Computed values

Formula; Symmetry; Case; Theory; Remark; Result; experiment
CaAuBi; R-3m; neutral Bi vacancy, 24-atom cell; DFT (r2SCAN); -; "mean outward shift of the defect site's first shell of neighbours -0.079 Å; largest shift of a host atom 1.204 Å"; -
LiFeMoO4Cl; P21/m, No. 11; Ga(Fe) defect, sublattice concentration 1/4; DFT-PBEsol; -; "density of states within about 0.4 eV of the Fermi level 0.326 states/eV per atom; spin polarisation near the Fermi level -98.59 %; net spin moment of the cell 11 μB; largest spin moment on one atom 3.221 μB"; -
SnGeTe3; P-31m, No. 162; 2D sheet, 3 monolayers; r2SCAN+rVV10; -; work function 4.9 eV; -
Nb2PdSi2; P4/mbm, No. 127; (100) slab, 19.1 Å thick layer; vdW-DF2; -; work function 4.1 eV; -
Mg4CuO5; I4/mmm; -; HSEsol; -; magnetic moment 0.1 μB per atom; -
plutonium(III) chloride; P63/m, No. 176; (0001) slab, 8.3 Å thick layer; DFT-PBEsol; doubtful; "density of states within about 0.2 eV of the Fermi level 1.909 states/eV per atom; spin polarisation near the Fermi level 100 %"; -
Na2Fe2OSe2; I4/mmm, No. 139; -; hybrid DFT (HSE06); -; largest spin moment on one atom 3.569 μB; ordered moment 3 μB (powder, for Fe, 57Fe Mössbauer hyperfine field extrapolated to 0 K)
TaMoCN; P3m1; B substituting for C (site 2 of 2), 12.5% B; DFT (r2SCAN); -; density of states within about 0.4 eV of the Fermi level 0.328 states/eV per atom; -
MnCr2TaO8; Cmmm, No. 65; -; DFT (r2SCAN); not the ground state; volume 10 Å³ per atom; -
Mg2La3In4; C2/m, No. 12; (010) slab, 7.4 Å thick layer; hybrid DFT (HSE06); -; work function 3.6 eV; -
Ca2RuIrO6; C2/m, No. 12; -; DFT (r2SCAN); doubtful: the run may have ended in a false, metastable or unconverged electronic or spin state; "density of states within about 0.4 eV of the Fermi level 0.388 states/eV per atom; spin polarisation near the Fermi level -15.52 %; largest spin moment on one atom 1.409 μB; energy of mixing from CaIrO3 and CaRuO3 in the Cmcm structure -16.27 meV/atom"; -
Sc5Si2Sb; Fmmm, No. 69; Ti(Sc) defect (9-fold site), sublattice concentration 1/20; SevenNet-0 (machine-learned potential); -; substitution energy 0.4 eV; -
ordered Ba0.8Ca0.2Te; R-3m, No. 166; -; DFT-PBEsol; -; volume 40 Å³ per atom; -
BaIn2O4; I41/amd, No. 141; P(O) defect, sublattice concentration 1/16; hybrid DFT (HSE06); doubtful; theoretical widest gap near the Fermi level 0.973 eV; undoped BaIn2O4 (monoclinic, P21/c): band gap 2.8 eV (powder, diffuse reflectance)
Ba2Sr2Cu; P4/mmm, No. 123; neutral Sr(Ba) defect (14-fold site), relative to the pure elements, supercell of 30 atoms; hybrid DFT (HSE06); doubtful: it includes the strain energy of another functional's geometry; formation energy 0.0 eV; -
Na2Li2HfO4; C2/m, No. 12; neutral v(Li) defect, relative to the pure elements, supercell of 27 atoms; SevenNet-l3i5+D3(BJ) (machine-learned potential); -; formation energy 4.1 eV; -